Calculated properties

BaH₄O₃ (Pmc2₁), V_O⁰ center (4-fold site), 32-atom host supercell by HSEsol -> calculated width of the largest electronic gap close to EF 6.108 eV, calculated gap between the highest occupied and lowest unoccupied levels 6.108 eV
Ga₇Te₁₀ (R32) by r²SCAN0 -> calculated width of the largest electronic gap close to EF 2.461 eV, calculated gap between the highest occupied and lowest unoccupied levels 2.461 eV
cubic SrTiO3 (Pm-3m), Ca substituting for Sr, 1 in 8 by HSE06 (remark: doubtful: the cell's symmetry or starting geometry may have kept it from a lower structure) -> calculated width of the largest electronic gap close to EF 3.353 eV, calculated gap between the highest occupied and lowest unoccupied levels 3.353 eV [experimental value: undoped SrTiO3 (Pm-3m): band gap = 3.2 eV (powder, photoelectrochemical photocurrent spectrum)]
InGa2Al4N7 (R3m), neutral N vacancy (site 2 of 7), 42-atom cell by HSE06 -> calculated width of the largest electronic gap close to EF 2.265 eV, calculated gap between the highest occupied and lowest unoccupied levels 0.000 eV
Y₃GaS₆ (Cmc2₁) by HSE06 -> calculated width of the largest electronic gap close to EF 3.092 eV, calculated gap between the highest occupied and lowest unoccupied levels 3.092 eV [experimental value: band gap = 2.88 eV (powder, optical absorption edge)]
germanium disulphide (I-42d), Te_S center, dopant: Te, 3.12% by PBEsol+D3(BJ) -> calculated width of the largest electronic gap close to EF 2.067 eV, calculated gap between the highest occupied and lowest unoccupied levels 2.067 eV [experimental value: undoped GeS2 (amorphous): optical gap = 3.07 eV (298 K, Tauc gap)]
Sr₂YAsO₆ (R-3) by HSE12s -> calculated width of the largest electronic gap close to EF 6.135 eV, calculated gap between the highest occupied and lowest unoccupied levels 6.135 eV
CsAgAu₂Se₂ (C2/m), V_Au⁰ center, 36-atom host supercell by LDA (remark: doubtful: a missing or small moment may come from starting with too little spin, or none) -> calculated width of the largest electronic gap close to EF 1.821 eV
Rb₄KH₅ (R-3m) by HSE06 -> calculated width of the largest electronic gap close to EF 3.978 eV, calculated gap between the highest occupied and lowest unoccupied levels 3.978 eV
zinc-blende magnesium selenide (F-43m) by PBEsol -> calculated width of the largest electronic gap close to EF 2.518 eV, calculated gap between the highest occupied and lowest unoccupied levels 2.518 eV [experimental value: band gap = 4.05 eV (zinc blende, 300 K)]
CsC₂N₂I₃ (Pmmn), O_N center, 1 of 8 replaced by HSE06 -> calculated width of the largest electronic gap close to EF 1.989 eV, calculated gap between the highest occupied and lowest unoccupied levels 1.559 eV, total spin moment per cell 1 Bohr magnetons, maximum site-projected spin moment 0.399 Bohr magnetons
ScGaAlN₃ (Cmc2₁) by HSE06 -> calculated width of the largest electronic gap close to EF 4.251 eV, calculated gap between the highest occupied and lowest unoccupied levels 4.251 eV
Hf₂Sn₂S₅Se₃ (Pm) by LDA -> calculated width of the largest electronic gap close to EF 0.417 eV, calculated gap between the highest occupied and lowest unoccupied levels 0.417 eV
LiBaBO3 (P21/c), Ga substituting for B, 1 in 8 by PBEsol -> calculated width of the largest electronic gap close to EF 4.371 eV, calculated gap between the highest occupied and lowest unoccupied levels 4.371 eV
Ba₂CdTeO₆ (R-3) by DD-r²SCANH -> calculated width of the largest electronic gap close to EF 4.192 eV, calculated gap between the highest occupied and lowest unoccupied levels 4.192 eV [experimental value: Ba2CdTeO6 (I4/m): band gap = 3.3 eV (powder, diffuse reflectance)]
Sr₃Ga₃Ge₂TaO₁₄ (P321), In_Ge center, 1 of 4 replaced by r2SCAN -> calculated width of the largest electronic gap close to EF 3.938 eV, calculated gap between the highest occupied and lowest unoccupied levels 0.000 eV
Ga₂SeS (R-3m), N_S center, 1 of 8 replaced by r²SCAN+D3(BJ) -> calculated width of the largest electronic gap close to EF 1.118 eV, calculated gap between the highest occupied and lowest unoccupied levels 0.000 eV
Ag₄Hg₂Sn₂S₅ClSe₂ (P1), pair in the middle configuration by r2SCAN -> calculated width of the largest electronic gap close to EF 0.496 eV, calculated gap between the highest occupied and lowest unoccupied levels 0.496 eV
InN (F-43m) by MN15 -> calculated width of the largest electronic gap close to EF 1.790 eV, calculated gap between the highest occupied and lowest unoccupied levels 1.790 eV [experimental value: band gap = 0.61 eV (zincblende, direct)]
Rh2O3(II)-type aluminum(III) oxide, Zn_Al center, 1 of 16 replaced by HSE06 -> calculated width of the largest electronic gap close to EF 6.069 eV, calculated gap between the highest occupied and lowest unoccupied levels 0.762 eV, total spin moment per cell 1 Bohr magnetons, maximum site-projected spin moment 0.257 Bohr magnetons [experimental value: undoped Al2O3 (phase not stated): band gap = 8.7 eV]
CdHgTe₂ (P3₁21), Sb_Hg center, 1 of 9 replaced by r2SCAN -> calculated width of the largest electronic gap close to EF 0.925 eV, calculated gap between the highest occupied and lowest unoccupied levels 0.000 eV
YLuTa₂O₈ (C2), V_O⁰ center (site 4 of 4), 24-atom host supercell by PBEsol -> calculated width of the largest electronic gap close to EF 2.665 eV, calculated gap between the highest occupied and lowest unoccupied levels 1.185 eV
eulytite (bismuth orthosilicate), W_Bi center, 1 of 8 replaced by HISS (remark: doubtful) -> calculated width of the largest electronic gap close to EF 3.559 eV [experimental value: undoped Bi4Si3O12 (I-43d): optical gap = 4.35 eV (single crystal, transmission cut-off wavelength)]
BaLa2FeS5 (I4/mcm), Sb substituting for Fe, 1 in 4 by HSE06 (remark: doubtful) -> calculated width of the largest electronic gap close to EF 0.862 eV